Na$_2$HgSnCl$_6$ (R3) was studied in r2SCAN, where its C$_{33}$ equals 37.62 GPa, its C$_{44}$ equals 9.68 GPa, its polycrystalline Poisson's ratio ν (Hill average) equals 0.373, its longitudinal wave velocity of the polycrystalline aggregate equals 3.299 km s⁻¹, its polycrystalline shear wave velocity equals 1.483 km s⁻¹ and its Debye temperature (elastic) equals 166.8 K. Within PBEsol, TiSSe (I212121) (+2% uniaxial strain along [010], other dimensions held) is found to have a mean nearest-neighbour distance of 2.303 angstrom, a shortest Ti–neighbor distance in the first coordination shell of 2.261 angstrom and a distance from titanium to the furthest atom in its first coordination sphere of 2.388 angstrom. Ta$_4$MoSe$_{10}$ (Cm) was studied in rVV10, where its ΔE$_f$ equals -0.71 eV atom⁻¹. Within PET-OMAD-S+D3(BJ) (machine-learned potential), KHS (Pmm2) is found to have a mean atomic volume of 18.9 Å³ per atom. Within HSE06, Cu2GeS3 (Imm2) (+1.5% biaxial strain in the (001) plane) (remark: doubtful) is found to have a calculated energy gap of 0.60 eV. Measurements on unstrained Cu2GeS3 (Cc) find a band gap of 1.59 eV (exciton photoluminescence). Within PBEsol, MnFe$_3$Co$_3$ (Fmm2) (uniaxial [010] strain of +1.2%) is found to have a DOS within ~0.2 eV of E$_F$ of 1.160 states/eV per atom, a spin polarization P close to the Fermi level of -19.45 %, a largest single-site spin moment (m$_{max}$) of 2.595 Bohr magnetons, a total energy per atom referenced to zero strain of 1.245 meV per atom and an applied uniaxial stress (σ > 0 for tension) of 3.447 GPa. Sr$_2$PtNi$_3$ (R$\bar{3}$m) was studied in WC, where its calculated energy gap equals 0.00 eV. Within rVV10, C$_{16}$H$_4$Br$_4$N$_4$ (P$\bar{1}$) (+3.6% equibiaxial strain in (100)) (remark: doubtful) is found to have an electron band mass of 2.76 m_e. Within DSH, GdAgOSe (P4/nmm) (using the LaAgOSe cell parameters) is found to have a calculated energy gap of 2.00 eV. Within M08-SO, MgTiO$_3$ (R$\bar{3}$c) is found to have a calculated energy gap of 7.17 eV. In the lab, MgTiO3 (geikielite, R-3) shows a band gap of 3.7 eV. Lu$_2$Ge$_2$O$_7$ (P4$_3$2$_1$2) was studied in PBEsol, where its mean atomic volume equals 12.5 Å³ per atom. In experiments on it, the volume is 12.57 Å³/atom (diffraction). Au$_2$CoSn (P4/mmm) was studied in PBEsol, where its mean atomic volume equals 17.1 Å³ per atom.